lanthanum tantalate in I41/amd by PBE => atomic volume 16.8 Å3/atom; vs measured: LaTaO4 (Cmc21): volume 13.72 Å³/atom (diffraction)
silicon dioxide in Ima2 by r2SCAN => ΔH_f -3.00 eV/atom; vs measured: SiO2 (alpha, P3121): formation enthalpy -3.1471 eV/atom (298 K)
neptunium tetrafluoride in I422 by r2SCAN => maximum atomic magnetic moment μ_max 2.64 μB, volume magnetization μ_0M 0.51 T, energy by which FM order is favored over the best competing order 4 meV per magnetic atom
SrCaAl2 in Amm2 by r2SCAN => net magnetization 0.00 μB per atom
LiCrSe2 in R-3m by r2SCAN => atomic volume 18.6 Å3/atom
Ta2Be10C7 in P-3m1 by r2SCAN+rVV10 => ΔH_f -0.37 eV/atom
molybdenum trifluoride in Pm-3m by HSE06 => calculated electronic band gap 4.11 eV
vanadium(V) oxide in P-3m1 by r2SCAN => calculated electronic band gap 2.21 eV; vs measured: V2O5 (orthorhombic layered (Pmmn)): optical gap 2.38 eV (optical reflectance)
W3NiB3H in Cmcm by r2SCAN => modulus of elasticity in shear 148 GPa, elastic modulus 385 GPa
LaScOSe2 in C2/m by r2SCAN+rVV10 => net magnetization 0.00 μB per atom
Cs2ThCl6 in Fm-3m by r2SCAN+rVV10 => ΔH_f -2.54 eV/atom; vs measured: Cs2ThCl6 (P-3m1): formation enthalpy -2128 kJ/mol (298 K, solution calorimetry in hydrochloric acid)
LiCaC2N in Pnma by r2SCAN+rVV10 => ρ 2.25 g/cm3, E_coh per atom 5.36 eV/atom
LuBN2 in I-42d by r2SCAN => atomic volume 9.3 Å3/atom
Ni3Mn2TiO8 in Cm by r2SCAN+U => ρ 5.51 g/cm3, ΔE vs. competing phases 77 meV atom⁻¹
VMo4B14 in P-6m2 by PBE => net magnetization 0.00 μB per atom
TlC4F in P1 by r2SCAN => atomic volume 14.8 Å3/atom
V3BeN in Cmcm by r2SCAN => net magnetization 0.00 μB per atom
BaIn2Se4 in I422 by r2SCAN => atomic volume 31.9 Å3/atom
LaLuS3 in Cmcm by r2SCAN+rVV10 => ρ 5.83 g/cm3, ΔE vs. competing phases -11 meV atom⁻¹, E_coh per atom 6.08 eV/atom
CsLa2CuSe4 in Cmcm by r2SCAN+rVV10 => calculated smallest direct band-gap energy E_g,dir 1.22 eV
Mn4Co4BP3 in Pmn21 by r2SCAN => maximum atomic magnetic moment μ_max 3.27 μB, volume magnetization μ_0M 1.26 T, abs(P(E_F)) 36 %, energy by which FM order is favored over the best competing order 40 meV per magnetic atom
Y3FeCd3Sb2 in P-62m by PBE => ρ 6.91 g/cm3, ΔE vs. competing phases 153 meV atom⁻¹, E_coh per atom 3.30 eV/atom, Fermi-level density of states 0.17 per eV per atom
Tl2Zr(BO3)2 in P-3 by r2SCAN+rVV10 => ΔH_f -2.47 eV/atom
V3Cr3BP2 in P-62m, spin-paired calculation by r2SCAN => ρ 6.36 g/cm3, E_coh per atom 4.78 eV/atom, Fermi-level density of states 0.33 per eV per atom